hexagonal Mg₆RuIn₂ intermetallic in P6̄2m was studied in DFT-r2SCAN, where its volume equals 21 Å3/atom. MgAgAl4 in C2/m was studied in EAM (force field), where its volume equals 17 Å3/atom. tetragonal InGa₂AlSb₄ (indium gallium aluminum antimonide) in I4̄2m was studied in r2SCAN+SOC, where its volume equals 30 Å3/atom. Within PET-OMat-S (machine-learned potential), cubic YAlF₆ (yttrium aluminum fluoride) in Fm3̄m (-1.5% biaxial strain in the (001) plane) is found to have a volume of 16 Å3/atom. cubic Mn₂CoGe (manganese cobalt germanide) in F4̄3m (-3% biaxial strain in the (001) plane) was studied in DFT (LDA), where its volume equals 11 Å3/atom. monoclinic MgCd₂Te₃ (magnesium cadmium telluride) in Cc was studied in DFT-r2SCAN, where its volume equals 35 Å3/atom. Within DFT-r2SCAN, rhombohedral LaCoAl₄Ge₂ (lanthanum cobalt aluminum germanide) in R3̄m is found to have a volume of 19 Å3/atom. rhombohedral ZnSnN₂ (zinc tin nitride) in R3̄m was studied in PET-OMAD-S+D3(BJ) (machine-learned potential), where its volume equals 11 Å3/atom. Within MACE-MPA-0 (machine-learned potential), CoSn4 in Ccce is found to have a volume of 23 Å3/atom. Co2TiAl in P4/mmm was studied in DFT-PBEsol, where its volume equals 12 Å3/atom. cubic MnNi₃S₄ (manganese nickel sulfide) in P4̄3m was studied in BEEF-vdW, where its volume equals 17 Å3/atom. Measurements on YNbO4 (C2/c) find a volume of 12.36 Å³/atom (diffraction). Within DFT-PBEsol, tetragonal YNbO₄ (yttrium niobium oxide) in I4₁/amd is found to have a volume of 14 Å3/atom. Within DFT-HSE06, chalcopyrite CuBSe₂ is found to have a volume of 17 Å3/atom. CsRb3Fe2O4 in Amm2 was studied in SevenNet-l3i5 (machine-learned potential), where its volume equals 25 Å3/atom. hexagonal BaZn₂Al₃ intermetallic in P6/mmm was studied in DFT (LDA), where its volume equals 20 Å3/atom. Within DFT-r2SCAN, monoclinic Li₂Mg₂TlGaO₆ in C2 is found to have a volume of 10 Å3/atom. Within DFT-r2SCAN, monoclinic Bi₂InTe₄Cl in C2/m is found to have a volume of 34 Å3/atom. orthorhombic InGaNSb in Pmn2₁ was studied in DFT-PBEsol, where its volume equals 19 Å3/atom. Within PET-OMat-S (machine-learned potential), cubic NaScOsH₆ (sodium scandium osmium hydride) in F4̄3m (at 8 GPa) is found to have a volume of 8 Å3/atom. Within DFT-HSE06, rhombohedral Sc₂MgO₄ (scandium magnesium oxide) in R3m is found to have a volume of 12 Å3/atom. cubic SnS₂ (tin sulfide) in Fd3̄m (-1.2% uniaxial strain along [001]) was studied in DFT (LDA), where its volume equals 22 Å3/atom. Within rSCAN, tetragonal Ti₂Ag intermetallic in I4/mmm (+1% uniaxial strain along [100]) is found to have a volume of 17 Å3/atom. monoclinic MgZn₃Se₄ (magnesium zinc selenide) in Pm was studied in PBEsol+D3(BJ), where its volume equals 23 Å3/atom. hexagonal Ti₆CN₅ in P6̄m2 was studied in DFT-r2SCAN, where its volume equals 10 Å3/atom.